First-principles data

DFT-PBE gives monoclinic Ni2CoIrSi4 in Pm a mean density of states in a window of roughly ±0.2 eV centred on E_F of 0.372 states/eV per atom.
SCAN gives MnTe in Fm-3m (remark: not the ground state) a mean density of states in a window of roughly ±0.2 eV centred on E_F of 0.415 states/eV per atom, an average Fermi velocity of 7.053 10⁵ m/s, a degree of spin polarisation around E_F of 2.02 % and a largest atomic spin magnetic moment of 4.329 Bohr magnetons. In experiments on MnTe (NiAs type, P63/mmc), the ordered moment is 5 μB (for Mn).
DFT-PBE predicts that θ-Ga2Cu in P4/mmm (+1.5% uniaxial strain parallel to [110]) has a mean density of states in a window of roughly ±0.2 eV centred on E_F of 0.275 states/eV per atom, an average Fermi velocity of 10.80 10⁵ m/s, an E(ε) − E(0) of 1.279 meV/atom and a uniaxial stress (tension positive) of 1.675 GPa.
PBE+D3(BJ) gives tetragonal P2OSe2 in P4/nmm (remark: doubtful) a mean density of states in a window of roughly ±0.2 eV centred on E_F of 0.072 states/eV per atom.
DFT-PBEsol predicts that orthorhombic ZrHf2C3 in Immm has a mean density of states in a window of roughly ±0.2 eV centred on E_F of 0.146 states/eV per atom, a direction-averaged Drude plasma frequency of 3.365 eV and a direction-averaged ρλ of 29.50 10⁻¹⁶ Ω m².
DFT-PBE gives trigonal NiPt in P-3m1 a mean density of states in a window of roughly ±0.2 eV centred on E_F of 1.865 states/eV per atom, an average Fermi velocity of 2.327 10⁵ m/s, a degree of spin polarisation around E_F of -72.73 % and a largest atomic spin magnetic moment of 0.838 Bohr magnetons. Experimentally, Ni0.5Pt0.5 (alloy, Fm-3m) has an ordered moment of 0.28 μB (for Ni, magnetic diffuse neutron scattering).
DFT (r2SCAN) predicts that trigonal Cu2AsBr in P3m1 (-1.5% uniaxial strain parallel to [11-20]) has a mean density of states in a window of roughly ±0.2 eV centred on E_F of 0.294 states/eV per atom and an average Fermi velocity of 5.831 10⁵ m/s.
WC gives tetragonal TaZrPb2O6 in P4/mmm (under biaxial strain of -2.25% in the (001) plane) a mean density of states in a window of roughly ±0.2 eV centred on E_F of 0.413 states/eV per atom, an E(ε) − E(0) of 18.11 meV/atom and an average in-plane stress (tensile positive) of -9.739 GPa.